Computed values

tetragonal CaYS2 in P4/mmm by PBEsol → volume 21.0 Å³ per atom
hexagonal HfTiSn in P-62m by MACE-MPA-0 (machine-learned potential) → volume 20.4 Å³ per atom
orthorhombic MoIr2 in Cmcm by r²SCAN → volume 14.5 Å³ per atom
monoclinic Ta2Re2W3 in Cm by PET-OMAD-S (machine-learned potential) → volume 15.8 Å³ per atom
MgSn2O3 in Pmmn by HSE06+D3 → volume 17.3 Å³ per atom
cubic YAg2Al in Fm-3m by SevenNet-l3i5 (machine-learned potential) → volume 20.1 Å³ per atom
monoclinic In4Al4P6SbAs in Cm by PET-MAD-S 1.6 (machine-learned potential) → volume 24.3 Å³ per atom
orthorhombic Mn4Ga4Al3In in Imm2 by r²SCAN (remark: doubtful) → volume 17.0 Å³ per atom
Cd4Hf3SnO12 in P-1 by SevenNet-0 (machine-learned potential) → volume 12.7 Å³ per atom
GeSeS in Pc by SevenNet-l3i5+D3(BJ) (machine-learned potential) → volume 24.7 Å³ per atom
rutile (TiO2) by PBEsol → volume 10.4 Å³ per atom; vs measured: volume 10.38 Å³/atom (diffraction)
ScNi3Ga2 in P63/mmc by MACE-MPA-0 (machine-learned potential) → volume 13.8 Å³ per atom